Calculated properties

Within DFT (r2SCAN), Ti4C2PSe (P-6m2) is found to have an average DOS within approximately ±0.4 eV of the Fermi level of 0.410 states/eV per atom.
NbMo2Ir (Ama2) was studied in hybrid DFT (HSE06), where its average DOS within approximately ±0.4 eV of the Fermi level equals 0.771 states/eV per atom.
ReGe5N6O3 (P1) (middle pair) was studied in PET-OMat-S (machine-learned potential), where its binding energy E_b of the defect pair (negative for attraction) equals -0.096 eV.
Within r2SCAN+SOC, a neutral Zn-on-Au antisite defect (14-fold site) in Mg3Sc2Au2Zn (P-4m2) (32-atom cell) is found to have an average DOS within approximately ±0.4 eV of the Fermi level of 0.429 states/eV per atom.
Within vdW-DF2, C54 titanium disilicide (Fddd) (remark: doubtful: it includes the strain energy of another functional's geometry) is found to have a formation energy per atom of -0.12 eV atom⁻¹. In experiments on TiSi2 (Fddd), the formation enthalpy is -42.9 kcal/mol (298 K).
Within BEEF-vdW, the (001) surface of Zr2N (I41/amd) (11.9 Å film) is found to have an average DOS within approximately ±0.2 eV of the Fermi level of 0.538 states/eV per atom.
BaTiS4 (C2/c) was studied in PET-MAD-S 1.6 (machine-learned potential), where its K_0 equals 34 GPa.
Within WC, ordered Sn0.25Si1.75C (Cm) is found to have an average DOS within approximately ±0.4 eV of the Fermi level of 0.242 states/eV per atom.
NiAuZn6 (P4/mmm) was studied in DFT (r2SCAN), where its average DOS within approximately ±0.4 eV of the Fermi level equals 0.273 states/eV per atom.
Within vdW-DF3-opt1, a (110) surface slab of TiRh2Al3 (about 8 Å thick (on the ordered crystal's own axes)) is found to have an average DOS within approximately ±0.2 eV of the Fermi level of 0.651 states/eV per atom.
MgNi6As2P2 (Amm2) was studied in DFT (r2SCAN), where its density equals 7.103 g/cm^3, its average nearest-neighbor distance ⟨d_NN⟩ equals 2.310 Å, its unit-cell parameter a equals 3.484 Å, its unit-cell edge length b equals 6.680 Å, its c-axis lattice parameter equals 11.82 Å and its mean interatomic distance between arsenic and its 6 nearest neighbouring atoms equals 2.402 Å.
The (100) surface of Fr4RbBr5 (Immm) (7.7 Å film) was studied in DFT (r2SCAN), where its ionization potential equals 5.37 eV.
Within HSEsol, a neutral Si-on-Ge antisite (next to 2 Ge and 2 Sn) in Sn5Ge5Si2 (Cm) (36-atom cell) is found to have an average DOS within approximately ±0.4 eV of the Fermi level of 0.036 states/eV per atom.
Within SevenNet-0 (machine-learned potential), the (11-20) surface of MgPt2Zn2Ga2 (R-3m) (8.6 Å film) is found to have a surface formation energy of 0.80 J m⁻².
V2Mo2Si7Ge (Cm) was studied in AM05, where its average DOS within approximately ±0.4 eV of the Fermi level equals 0.321 states/eV per atom.
The (010) surface of wolframite-type nickel tungsten oxide (16.9 Å film) was studied in DFT (r2SCAN) (remark: not the ground state), where its surface formation energy equals 1.11 J m⁻².
Within optB88-vdW, a neutral Be self-interstitial in SrBeSbH (P3m1) (72-atom cell) (remark: doubtful) is found to have a total spin magnetic moment of the cell of 0.230 μB and a largest local spin magnetic moment μ_spin of 0.030 μB.
MoRu4Ni3 (Pmm2) was studied in vdW-DF2, where its volume per atom equals 14.1 A^3/atom.
TaNbInC (P-6m2) was studied in DFT (PBEsol), where its lowest zone-center optical phonon frequency (negative if imaginary) equals 60.12 cm⁻¹.
The (001) surface of Nb5GaSn2 (C2/c) (11.5 Å film) was studied in hybrid DFT (HSE06), where its work function Φ equals 4.02 eV.
Sn3S4Se2 (C2/m) was studied in SevenNet-l3i5+D3(BJ) (machine-learned potential), where its volume per atom equals 23.9 A^3/atom.
InAlBSb3 (Cm) was studied in DFT (r2SCAN), where its formation energy per atom equals 0.12 eV atom⁻¹.
Within DFT (PBEsol), the (100) surface of EuSnF7 (P21) (11.8 Å film) is found to have a conduction band minimum below the vacuum level of 8.40 eV.
Within vdW-DF2, GaS (gallium monosulfide) (R-3m) is found to have a computed maximum gap around the Fermi energy of 0.687 eV and a computed energy of the lowest unoccupied state relative to the highest occupied state of 0.687 eV. Experiment gives GaS (3-layer polytype, R-3m) a band gap of 2.55 eV (film, room-temperature photoluminescence).